Simulation summary

At the PBEsol level, AlInGa2P3As (Imm2) shows a density of 4.222 g/cc, a mean nearest-neighbour (NN) spacing of 2.395 Å, a cell length a of 7.917 Å, a unit-cell parameter b of 7.930 Å and a cell parameter along the c axis of 11.25 Å.

According to PBEsol, Al$_{6}$P$_{5}$As (P3m1) (pressure: 3 GPa) has an electron effective mass m* of 0.31 m_e.

According to PET-OMat-S (machine-learned potential), Ge3Sn (Cm) has a Voigt–Reuss–Hill shear modulus of 32.90 GPa, a Young's modulus E in the Hill approximation of 80.67 GPa, a Hill-averaged Poisson ratio of 0.226, an empirically predicted hardness H$_{V}$ of 4.967 GPa, a longitudinal sound speed in the polycrystalline material of 4.235 km/s and an aggregate shear-wave velocity V$_{S}$ of 2.519 km/s.

In experiments on PdSb (P63/mmc) at ambient pressure, the volume is 20.10 Å³/atom (diffraction). According to PBEsol, sudburyite (PdSb) (P6$_{3}$/mmc) (pressure: 4 GPa) has an average volume per atom of 20 Å3/atom.

According to r²SCAN, Nb$_{2}$Ru$_{4}$CuAl$_{3}$ (Amm2) (-1.6% (010) biaxial strain) has an average volume per atom of 14 Å3/atom.

According to SevenNet-l3i5 (machine-learned potential), PtNi$_{3}$GeSi$_{3}$ (Pm) (remark: without LO-TO splitting) has a highest-frequency Γ mode without LO–TO splitting of 387 cm-1.

According to BLYP+SOC, TiWN$_{2}$ (P$\bar{6}$m2) has an electronic DOS in a window of about ±0.2 eV centered on the Fermi energy of 0.242 states/eV per atom and an average Fermi velocity of 2.207 10⁵ m/s.

At the SevenNet-l3i5 (machine-learned potential) level, Mn$_{3}$NiN (P$\bar{4}$m2) (-2.4% (001) biaxial strain) (remark: doubtful) shows an E(ε) − E(0) of 5.627 meV per atom and an average of the two in-plane principal stresses (tension taken as positive) of -4.015 GPa.

According to r²SCAN, Ga$_{2}$BP$_{3}$ (P3m1) (pressure: 1.5 GPa) has an average volume per atom of 17 Å3/atom.

As measured, unstrained LaNi2Ge2 (CeAl2Ga2 type, I4/mmm) has a = 4.187, c = 9.918 Å. According to PBEsol, LaNi$_{2}$Ge$_{2}$ (I4/mmm) (+0.5% uniaxial strain parallel to [001]) has a cell length a of 4.147 Å, a cell parameter along the c axis of 9.834 Å, a density of 7.886 g/cc, a mean nearest-neighbour (NN) spacing of 2.534 Å, a minimum distance from Ni to its nearest neighbors of 2.363 Å and a maximum distance from Ni to its first-shell neighbors of 2.363 Å.

At the PBE level, SrZrO$_{2}$Se (P4/mmm) shows a calculated E$_{g}$ (direct) of 2.296 eV.

At the SevenNet-l3i5 (machine-learned potential) level, KIn$_{2}$Cl$_{3}$ (Immm) shows an average volume per atom of 34 Å3/atom.